DFT results

Compound & Symmetry & System & Method & Remark & Result & experiment \\
\hline
alpha-BeSO$_{4}$ & - & neutral vacancy on the Be sublattice, 30-atom simulation cell & PBEsol+D3 & - & net magnetic moment of the simulation cell (spin only) 2 μ_B; largest on-site spin moment 0.317 μ_B & - \\
ordered GaP$_{0.5}$As$_{0.5}$ & Cm, monoclinic & - & r²SCAN & - & calculated max. energy gap near E$_{F}$ 1.558 eV; calculated highest occupied to lowest unoccupied eigenvalue gap 1.558 eV & GaP0.5As0.5 (alloy, F-43m): band gap 2.0 eV (300 K) \\
Al$_{3}$Sc$_{2}$YN$_{6}$ & Cm, monoclinic & - & SCAN & doubtful: it includes the strain energy of another functional's geometry & E$_{f}$ -1.61 eV per atom & - \\
cubic Laves phase Pt$_{2}$Ca & - & Au-for-Pt substitution, x_Au = 25% & GGA-PBEsol & - & electronic DOS in a window of about ±0.4 eV centered on the Fermi energy 0.501 states/eV per atom & - \\
matlockite-type BaFI & P4/nmm, tetragonal & - & GGA-PBEsol & - & atomic volume 28.0 A^3/atom & volume 28.74 Å³/atom (diffraction) \\
1T-PtSe$_{2}$ & P-3m1, trigonal & free-standing 2D crystal, 2-layer slab & PBE+D3(BJ) & - & cleavage energy 0.70 J/m² & - \\
AlCo & - & (110) surface slab, approximately 10 Å thick, with Hf on the outermost Al sites & GGA-PBEsol & - & vacuum work function 4.17 eV & - \\
(11-20)-oriented PtSrAs surface & P6$_{3}$/mmc, hexagonal & 6.4 Å thick film & GGA-PBE & - & electronic DOS in a window of about ±0.4 eV centered on the Fermi energy 0.884 states/eV per atom & - \\
Ga4AlSb5 & R3m & (11-20) surface, 8.7 Å film & GGA-PBEsol & - & electron affinity (EA) 4.04 eV & - \\
Co2AgCu & P4mm & - & MACE-MPA-0 (machine-learned potential) & - & elastic stiffness c44 69.95 GPa; ν$_{H}$ 0.334; v$_{L}$ (polycrystal) 4.486 km s⁻¹; polycrystalline transverse sound velocity 2.241 km s⁻¹; Debye temperature derived from elastic moduli 317.2 K & - \\
(001)-oriented MnP-type PdGe surface & Pnma, orthorhombic & 9.3 Å thick film & GGA-PBE & - & calculated VBM–CBM gap 0.00 eV & - \\
ordered Mg$_{0.5}$Cd$_{0.5}$S & P3m1, trigonal & neutral vacancy on the Cd sublattice, 36-atom simulation cell & GGA-PBEsol & doubtful: the moment doesn't fit the electron count, so bands are partly filled on this k-mesh & net magnetic moment of the simulation cell (spin only) 1.878 μ_B; largest on-site spin moment 0.214 μ_B & - \\
D03 Fe$_{3}$Si & - & - & LDA & - & spin polarisation near the Fermi level 25.73 %; largest on-site spin moment 2.281 μ_B & ordered moment 2.15 μB (Cu2MnAl type, for Fe, Fe II site) \\
ordered MoSe$_{0.5}$Te$_{1.5}$ & P3m1, trigonal & Br-for-Te substitution (site 1 of 3), 1 of 12 replaced & r²SCAN & doubtful: it includes the strain energy of another functional's geometry & energy of substitution 0.61 eV & - \\
(11-20)-oriented ordered Sc$_{0.5}$Ga$_{0.5}$N surface & P3m1, trigonal & 5.1 Å thick film & HSE & - & electron affinity (EA) 2.52 eV & - \\
Ni$_{2}$RuSi$_{6}$ & P-3m1, trigonal & - & GGA-PBEsol & - & calculated VBM–CBM gap 0.00 eV & - \\
GaSBr & - & free-standing 2D crystal & GGA-PBEsol & - & IP 6.27 eV & - \\
(0001)-oriented In$_{3}$Ag$_{2}$ surface & P-3m1, trigonal & 5.8 Å thick film & LDA & doubtful & electronic DOS in a window of about ±0.2 eV centered on the Fermi energy 0.277 states/eV per atom & - \\
SnGeSe2 & Pmc21 & - & rev-vdW-DF2 & - & atomic volume 25.3 A^3/atom & - \\
CdCl$_{2}$ & R-3m, rhombohedral & free-standing 2D crystal, 2-layer slab & vdW-DF-cx & doubtful & orientationally averaged effective hole mass (harmonic average) 1.155 m0 & - \\
(11-20)-oriented Ge$_{3}$C surface & P3m1, trigonal & 8.9 Å thick film & PET-MAD-S 1.6 (machine-learned potential) & - & surface energy 0.65 J/m² & - \\
Al2AsPO8 & I-4 & - & MACE-MPA-0+D3(BJ) (machine-learned potential) & - & elastic stiffness c44 17.21 GPa; max. Γ phonon freq. (computed cell) 1127 cm-1; enthalpy of mixing ΔH$_{mix}$ from the I-4 end members AlAsO$_{4}$ and AlPO$_{4}$ -0.460 meV atom⁻¹; ν$_{H}$ 0.121; v$_{L}$ (polycrystal) 4.266 km s⁻¹; polycrystalline transverse sound velocity 2.801 km s⁻¹ & - \\
MoTaN$_{2}$ & Pmm2, orthorhombic & O-for-N substitution (next to 2 Mo and 4 Ta), x_O = 12.5% & r²SCAN & - & electronic DOS in a window of about ±0.4 eV centered on the Fermi energy 0.395 states/eV per atom & - \\
Ni$_{16}$Ti$_{6}$Ge$_{7}$ & Fm-3m, cubic & Mn-for-Ti substitution, 1 of 6 replaced & GGA-PBEsol & - & cell parameter a 11.24 angstrom; average bond length at the dopant site (17 nearest neighbors) 2.905 angstrom; relative change in volume per atom -0.348 % & - \\